DFT results

Task: estimate the MACE-MPA-0 (machine-learned potential) result for the neutral point defect Ti_{Cu} in Ti2Rh3Cu (P-3m1, trigonal) (36 atoms per supercell, pure elements as reference).
Answer: E_form -1.1 eV

Q: What does HISS give for a neutral Co vacancy in RuIr3Co3 (P63/m) (28-atom cell)?
A: The density of states within about 0.4 eV of the Fermi energy is 0.355 states/eV per atom, the degree of spin polarisation around E_F is 21.68 %, the total spin magnetic moment of the cell is 36.88 Bohr magnetons and the largest local spin magnetic moment μ_spin is 2.334 Bohr magnetons.

Task: estimate the LDA result for the point defect Sb_{Sn} (site 1 of 2) in HfSn2Pt2S10 (P3m1, trigonal) (1 out of 6) (remark: doubtful: it includes the strain energy of another functional's geometry).
Answer: substitution energy 1.0 eV

Task: estimate the r2SCAN result for a neutral S vacancy in BaFeS2O8 (P-3) (36-atom cell) (remark: doubtful).
Answer: mean outward relaxation of the nearest neighbours around the defect 0.323 angstrom and largest displacement of a host atom 0.338 angstrom

Q: What does r²SCAN+rVV10 give for Ba2Cu3O5 (Immm)?
A: The E_form is -1.6 eV/atom.

Q: What does HSE06 give for BaLaNO (Pca21)?
A: The volume is 24 Å3/atom.

Task: estimate the PBEsol result for Ag4Zn2Al (Cmmm, orthorhombic).
Answer: unit-cell edge length a 6.786 angstrom, unit cell dimension b 8.388 angstrom and c-axis length 4.066 angstrom

Q: What does r2SCAN give for a neutral O vacancy in NiSbO2 (C2221) (32-atom cell)?
A: The density of states within about 0.4 eV of the Fermi energy is 0.159 states/eV per atom, the degree of spin polarisation around E_F is -31.39 %, the total spin magnetic moment of the cell is 6.776 Bohr magnetons and the largest local spin magnetic moment μ_spin is 1.119 Bohr magnetons.

Q: What does TM give for a (100) surface slab of Ba2Au5Ga (~10 Å thick, indexed on the ordered crystal's axes, outermost Au replaced by Ag)?
A: The calculated energy gap is 0.0 eV.

Task: estimate the PBEsol result for LaIrAl (Pnma, orthorhombic).
Answer: density of states within about 0.4 eV of the Fermi energy 0.586 states/eV per atom, Voigt–Reuss–Hill shear modulus 30.76 GPa, Hill Young's modulus E_H 84.43 GPa, Voigt-Reuss-Hill Poisson ratio ν_VRH 0.372, longitudinal sound velocity v_l (polycrystalline) 3.944 km s⁻¹ and aggregate shear-wave velocity V_S 1.779 km s⁻¹

Task: estimate the rVV10 result for KPb2C2O6F (P63/mmc).
Answer: calculated energy gap 3.1 eV
In experiments on KPb2C2O6F (P63/mmc), the band gap is 3.9 eV (UV-vis absorption edge).

Task: estimate the r²SCAN+SOC result for the neutral point defect Vac_{In} (site 3 of 4) in In2GaAlSb4 (Pm, monoclinic) (32 atoms per supercell, pure elements as reference) (remark: doubtful: it includes the strain energy of another functional's geometry).
Answer: E_form 2.5 eV

Q: What does PBEsol give for the (010) face of Cd3STe2 (Imm2, orthorhombic) (13.3 Å thick)?
A: The electron affinity is 4.3 eV.

Q: What does r²SCAN+D3(BJ)-ATM+SOC give for the point defect Be_{Mg} in MgHg2Zn2Se5 (I-4m2, tetragonal) (1 out of 5) (remark: doubtful: it includes the strain energy of another functional's geometry)?
A: The substitution energy is 1.1 eV.

Task: estimate the PET-OMat-S (machine-learned potential) result for the (001) face of NiAu6Cu5 (Immm, orthorhombic) (11.9 Å thick).
Answer: γ_surf 1.1 J m-2

Q: What does PBEsol give for the point defect As_{Ge} (next to 4 Ni, 4 Pd and 1 Ti) in TiPdNi2Ge2 (P4mm, tetragonal) (1 out of 8)?
A: The substitution energy is -0.2 eV.

Q: What does r²SCAN+rVV10 give for the (101) face of Mg4NiCu (P4/mcc, tetragonal) (6.0 Å thick)?
A: The density of states within about 0.2 eV of the Fermi energy is 0.551 states/eV per atom.

Q: What does LDA give for O substituting for C (site 2 of 2) in Y2C2Se (P-1) (1 in 12) (remark: doubtful: it includes the strain energy of another functional's geometry)?
A: The substitution energy is -3.9 eV.

Q: What does r2SCAN give for the (10-10) surface of LuIrSn (P-62m) (19.3 Å film) (remark: doubtful)?
A: The density of states within about 0.2 eV of the Fermi energy is 0.608 states/eV per atom.

Task: estimate the r²SCAN+rVV10 result for MnPt2Zn8 (Immm, orthorhombic) (remark: not the ground state).
Answer: density of states within about 0.4 eV of the Fermi energy 0.306 states/eV per atom, degree of spin polarisation around E_F -10.01 % and largest local spin magnetic moment μ_spin 3.742 Bohr magnetons

Q: What does r²SCAN+rVV10 give for the point defect Sn_{Bi} in NiBiF5 (C2/c, monoclinic) (1 out of 4) (remark: not the ground state; doubtful: it includes the strain energy of another functional's geometry)?
A: The substitution energy is 0.6 eV.

Q: What does HSEsol give for a neutral O vacancy (next to 1 Au and 2 Mn) in MnAuO3 (P21/m) (30-atom cell) (remark: not the ground state)?
A: The calculated largest energy gap near the Fermi level is 1.364 eV, the calculated gap between the highest occupied and lowest unoccupied levels is 1.364 eV, the total spin magnetic moment of the cell is 24 Bohr magnetons and the largest local spin magnetic moment μ_spin is 3.516 Bohr magnetons.

Task: estimate the r2SCAN result for the (010) face of ZrTi5C6 (C2/m, monoclinic) (13.9 Å thick).
Answer: density of states within about 0.2 eV of the Fermi energy 0.291 states/eV per atom

Q: What does r²SCAN+D3(BJ)-ATM give for the (11-20) face of Mg2Cd2Se3Te (R3m, rhombohedral) (10.8 Å thick)?
A: The valence band maximum below the vacuum level is 5.7 eV.